- BaSn2S5 [Pccn], on the r2SCAN+rVV10 structure: G₀W₀@r2SCAN calculated band-gap energy 2.8 eV [experiment: BaSn2S5 (orthorhombic): band gap 2.35 eV (single crystal, approximate value)]
- K₂Mg(CO₃)₂ [R-3m, no. 166]: B3LYP calculated band-gap energy 6.4 eV
- Cu2MgSiS4 [Pmn21]: PBE0 calculated band-gap energy 3.8 eV [experiment: band gap 3.2 eV (orthorhombic)]
- AsSeI [P2₁/c, no. 14], cell and ions relaxed in r2SCAN+rVV10: G₀W₀@HSE06 calculated band-gap energy 2.4 eV
- CuCd(SeO3)2 [P21/c], on the r2SCAN structure: r2SCAN+DMFT on the frontier bands at 600 K, paramagnetic calculated band-gap energy 3.7 eV
- ZrSiO4 [I41/amd]: DFT-r2SCAN calculated band-gap energy 5.2 eV [experiment: band gap 6.5 eV (body-centred tetragonal, approximate)]
- chalcopyrite ZnSnAs₂: rVV10 calculated band-gap energy 0.0 eV [experiment: band gap 0.73 eV (chalcopyrite, 300 K)]
- CsGdHgSe₃ [Cmcm, no. 63], cell and ions relaxed in r2SCAN+rVV10: DFT-HSE06 calculated band-gap energy 2.4 eV [experiment: band gap 2.54 eV (orthorhombic, single crystal, (010) face)]
- dwornikite (NiSO₄·H₂O): DFT-HSE06 calculated band-gap energy 5.6 eV
- Na2ZnGe2S6 [Cc], on the r2SCAN structure: DFT-HSE06 calculated band-gap energy 3.5 eV [experiment: band gap 3.25 eV]
- FeSi-type RuGe: optB86b-vdW calculated band-gap energy 0.1 eV [experiment: band gap 0.15 eV (B20 cubic, ceramic, electrical resistivity)]
- Ag3CuS2 [I41/amd]: B3LYP calculated band-gap energy 1.4 eV [experiment: band gap 1.05 eV (jalpaite, 298 K, direct)]
- Ag2WO4 [Pnn2]: rev-vdW-DF2 calculated band-gap energy 1.6 eV [experiment: optical gap 3.22 eV (at an unstated temperature, on a commercial sample)]
- wurtzite CdS [P63mc], on the r2SCAN+rVV10 structure: DD-RSH-CAM with spin-orbit coupling calculated band-gap energy 2.8 eV [experiment: band gap 2.42 eV (bulk)]
- β-NaFeO2-type LiInS₂, r²SCAN-relaxed geometry: HSE06 with spin-orbit coupling calculated band-gap energy 3.3 eV [experiment: band gap 3.56 eV (295 K, optical transmittance)]
- CaTaO₂N [Pmc2₁, no. 26], r²SCAN-relaxed geometry: DFT-HSE06 calculated band-gap energy 2.7 eV [experiment: CaTaO2N (perovskite, Pnma): optical gap 2.4 eV (powder, 298 K, diffuse reflectance onset)]
- Li₂In₂SiSe₆ [Cc, no. 9], cell and ions relaxed in r2SCAN+rVV10: an optimally tuned hybrid with spin-orbit coupling calculated band-gap energy 3.0 eV [experiment: band gap 2.54 eV (powder)]
- beta-RuP₄ [P-1, no. 2]: DFT-HSE06 calculated band-gap energy 2.0 eV [experiment: band gap 0.64 eV (h, triclinic, powder, 400 to 550 K, thermal gap, twice the resistivity activation energy, resistivity vs temperature)]
- B3 BeTe, r²SCAN-relaxed geometry: mTASK calculated band-gap energy 3.4 eV [experiment: band gap 2.8 eV (indirect)]
- Cs2Hg6S7 [P42nm], on the r2SCAN+rVV10 structure: PBE0 calculated band-gap energy 2.2 eV [experiment: band gap 1.61 eV]
- MoI₂ [Cmce, no. 64]: SCAN calculated band-gap energy 1.9 eV
- LiNO₃ [R-3c, no. 167]: PBE0 calculated band-gap energy 6.0 eV
- NaCl-type CeN: HSEsol calculated band-gap energy 0.0 eV [experiment: band gap 0 eV (a metal, no gap)]
- Ti₃O₅(OH)₂ [C2/m, no. 12]: B3LYP calculated band-gap energy 5.1 eV [experiment: Ti3O5(OH)2 (layered trititanate, C2/m): band gap 3.65 eV (nanostructure, UV-vis diffuse reflectance)]